Computed values

We ran PBEsol on CrCo2Ge (Fm-3m) (-3% biaxial strain in the (110) plane) and found that its volume is 11 Å³/atom.

When Nb2TaN3 (Immm, orthorhombic) (3 GPa) is calculated with SevenNet-l3i5 (machine-learned potential), the volume is 11 Å³/atom.

When Si4Ge3Sn (Amm2, orthorhombic) is calculated with optB88-vdW, the volume is 24 Å³/atom.

When Mn3C (Pnma) is calculated with PBEsol, the volume is 9 Å³/atom.

When C2H9N4O4P (Cc, monoclinic) is calculated with r2SCAN+D4, the volume is 9 Å³/atom. Measurements on C2H9N4O4P (Cc) find a volume of 9.31 Å³/atom (293 K, diffraction).

We ran r2SCAN+rVV10 on RhBaO6I (P312, trigonal) (5 GPa) and found that its volume is 14 Å³/atom.

When Mg3CaGe8O20 (Pm, monoclinic) is calculated with r²SCAN, the volume is 10 Å³/atom.

When Ga3Al2N4P (R3m) (-1.2% uniaxial strain along [0001]) is calculated with r²SCAN, the volume is 12 Å³/atom.